First-principles data

Crystal & Space group & Case & Theory & Remark & Result & lab value \\
\hline
ErZnAsO & P4/nmm & T = 300 K & DFT-r2SCAN & - & 50% thermal conductivity accumulation frequency at 100 nm grain size 77 1/cm; 90% thermal conductivity accumulation frequency at 100 nm grain size 410 1/cm & - \\
anosovite-type Ta$_{3}$N$_{5}$ & - & N 1s, reference: TiN, in space group 225 & DFT-r2SCAN & - & core-electron binding energy (CEBE) measured from the VB top 395.11 eV; core-level shift (CLS) -2.06 eV; initial-state contribution to the core-level shift -2.54 eV; final-state contribution to the CLS 0.48 eV & - \\
Ba$_{2}$P$_{7}$Br & P2$_{1}$/m & valence-band holes & HSE06+SOC & - & S at carrier concentration 1e+18 cm⁻³ and T = 900 K 684 uV/K; S at carrier concentration 1e+19 cm⁻³ and T = 900 K 486 uV/K; S at carrier concentration 1e+20 cm⁻³ and T = 900 K 290 uV/K; S at carrier concentration 1e+21 cm⁻³ and T = 900 K 103 uV/K & - \\
LiBa$_{2}$AlS$_{4}$ & P2$_{1}$/m & T = 300 K & r2SCAN+rVV10 & - & κ$_{lat}$ (a axis) 1.2 W m-1 K-1; LTC along the b-axis 1.4 W m-1 K-1; lattice thermal conductivity along the c axis 1.5 W m-1 K-1 & - \\
Ga$_{2}$Se$_{2}$S & I4$_{1}$md & - & r2SCAN+rVV10 & - & specific heat at constant volume at 298 K 0.350 J g⁻¹ K⁻¹ & - \\
CuAsTe & Pnma & - & DFT-r2SCAN & - & rms displacement of Cu along the a axis at 298 K 0.114 Å; rms vibrational amplitude of Cu in the b direction at 298 K 0.120 Å; u$_{rms}$,∥c(Cu, 298 K) 0.122 Å; rms displacement of As along the a axis at 298 K 0.096 Å; rms vibrational amplitude of As in the b direction at 298 K 0.112 Å; u$_{rms}$,∥c(As, 298 K) 0.105 Å & - \\
K$_{2}$NiF$_{4}$ & I4/mmm & - & DFT-HSE06 & - & electronic contribution to the dielectric constant 2.10; refractive index 1.45; linear birefringence 0.013; sub-bandgap reflectance 0.034; optical polarizability 6.71 Å³ per formula unit & refractive index 1.432 (powder, at 589 nm, grain immersion in white light) \\
La2Mo2O9 & P1 & - & DFT-r2SCAN & without LO-TO splitting & ω$_{max}$(Γ) 953 1/cm & - \\
CoSbS & P213 & - & DFT-r2SCAN & signs depend on the cell's orientation & linear EO (Pockels) coefficient r$_{41}$ 0.58 pm/V & - \\
Ag2CuTaTe4 & P-42m & holes & HSE06+SOC & - & peak thermoelectric power factor per relaxation time at room temperature for a thermopower magnitude of 100 μV/K or more 5.2 ×10¹⁰ W/(m K² s) & - \\
AgHg2InTe4 & I-42m & - & r2SCAN+SOC & The undoped crystal's own electrons and holes change the coefficient by 10 μV/K or more up to 10¹⁹ per cm³ at 300 K, up to 10¹⁹ at 600 K and up to 10²⁰ at 900 K, and the second set's often at heavier doping and lower temperature too. Those values, of which some even have their sign reversed, hang on the gap, and on giving electrons and holes the same relaxation time. r2SCAN usually makes a gap too narrow. HSE06 gives these bands a gap of 0.25 eV & Seebeck coefficient S of the undoped material at room temperature -72 uV/K; Seebeck coefficient S of the undoped material at 600 K -64 uV/K; Seebeck coefficient S of the undoped material at 900 K -58 uV/K & - \\
NO3Br & P212121 & - & DFT-r2SCAN & signs depend on the cell's orientation & d$_{14}$ (SHG) 1.00 pm/V & - \\
ZnAs$_{2}$ & P2$_{1}$/c & electrons as charge carriers & r2SCAN+SOC & The undoped crystal's own electrons and holes change the coefficient by 10 μV/K or more up to 10¹⁸ per cm³ at 600 K and up to 10¹⁹ at 900 K, and the second set's often at heavier doping and lower temperature too. Those values hang on the gap, and on giving electrons and holes the same relaxation time. r2SCAN usually makes a gap too narrow. HSE06 gives these bands a gap of 0.91 eV & S at carrier concentration 1e+18 cm⁻³ and T = 900 K -155 uV/K; S at carrier concentration 1e+19 cm⁻³ and T = 900 K -315 uV/K; S at carrier concentration 1e+20 cm⁻³ and T = 900 K -201 uV/K; S at carrier concentration 1e+21 cm⁻³ and T = 900 K -90 uV/K & - \\
FeTi$_{3}$Sn$_{2}$(PO$_{4}$)$_{6}$ & P1 & - & r2SCAN+U and HSE06 & - & static ε$_{r}$ 12.6 & - \\
MgSiF$_{6}$ & R$\bar{3}$ & - & DFT-r2SCAN & - & Fröhlich polaron constant α of conduction electrons 3.06; conduction-band polaron binding energy 246 meV; polaronic electron mass 1.1 m0; averaged LO-phonon energy E$_{LO}$ 77 meV & - \\
Li$_{10}$B$_{14}$O$_{25}$Cl$_{2}$ & F23 & - & DFT-r2SCAN & - & Li root mean square displacement (1D RMSD) at 298 K 0.118 Å; B root mean square displacement (1D RMSD) at 298 K 0.068 Å; O root mean square displacement (1D RMSD) at 298 K 0.071 Å; Cl root mean square displacement (1D RMSD) at 298 K 0.099 Å & - \\
InAlS3 & Cmc21 & - & r2SCAN and r2SCAN+rVV10 & signs depend on the cell's orientation & ionic contribution to the Pockels coefficient r$_{23}$ -1.99 pm/V; ionic contribution to the Pockels coefficient r$_{13}$ -0.50 pm/V; ionic contribution to the Pockels coefficient r$_{42}$ 0.00 pm/V; ionic contribution to the Pockels coefficient r$_{33}$ -0.30 pm/V; ionic contribution to the Pockels coefficient r$_{51}$ 0.74 pm/V & - \\
KCuSe & P6$_{3}$/mmc & - & DFT-r2SCAN & - & phonon free energy F$_{ph}$(50 K) 23 meV atom⁻¹; phonon free energy F$_{ph}$(100 K) 17 meV atom⁻¹; phonon free energy F$_{ph}$(200 K) -7 meV atom⁻¹; phonon free energy F$_{ph}$(298 K) -43 meV atom⁻¹; phonon free energy F$_{ph}$(600 K) -197 meV atom⁻¹; phonon free energy F$_{ph}$(1000 K) -461 meV atom⁻¹ & - \\
MgAlBO4 & Pnma & holes & HSE06+SOC & - & S at carrier concentration 1e+18 cm⁻³ and T = 900 K 835 uV/K; S at carrier concentration 1e+19 cm⁻³ and T = 900 K 637 uV/K; S at carrier concentration 1e+20 cm⁻³ and T = 900 K 438 uV/K; S at carrier concentration 1e+21 cm⁻³ and T = 900 K 242 uV/K & - \\
BaAg$_{2}$GeSe$_{4}$ & I222 & - & HSE06+SOC & - & ratio of a-axis electrical conductivity to relaxation time at 600 K without doping 0.00038 ×10¹⁸ per Ω m s; ratio of a-axis electrical conductivity to relaxation time at 900 K without doping 0.015 ×10¹⁸ per Ω m s; intrinsic σ/τ along b at 600 K 0.00034 ×10¹⁸ per Ω m s; intrinsic σ/τ along b at 900 K 0.013 ×10¹⁸ per Ω m s; ratio of c-axis electrical conductivity to relaxation time at 600 K without doping 0.00027 ×10¹⁸ per Ω m s; ratio of c-axis electrical conductivity to relaxation time at 900 K without doping 0.010 ×10¹⁸ per Ω m s & - \\
zinc blende ZnPo & - & electrons as charge carriers & r2SCAN+SOC & The undoped crystal's own electrons and holes change the coefficient by 10 μV/K or more up to 10¹⁸ per cm³ at 300 K, up to 10¹⁸ at 600 K and up to 10¹⁹ at 900 K, and the second set's often at heavier doping and lower temperature too. Those values hang on the gap, and on giving electrons and holes the same relaxation time. r2SCAN can close a real gap. HSE06 gives these bands no gap & S at carrier concentration 1e+18 cm⁻³ and T = 600 K -67 uV/K; S at carrier concentration 1e+19 cm⁻³ and T = 600 K -87 uV/K & - \\
C$_{7}$H$_{8}$MnO$_{7}$ & P3$_{2}$21 & - & r2SCAN+rVV10 & without LO-TO splitting & ω$_{max}$(Γ) 3805 1/cm & - \\
MgCdSi$_{2}$P$_{4}$ & I$\bar{4}$ & - & DFT-r2SCAN & - & highest infrared-active longitudinal optical mode frequency 511 1/cm & - \\
Sr$_{2}$Ru$_{3}$O$_{10}$ & P$\bar{1}$ & - & DFT-r2SCAN & has imaginary modes; may be too low, without LO-TO splitting & frequency of the highest phonon mode 834 1/cm & - \\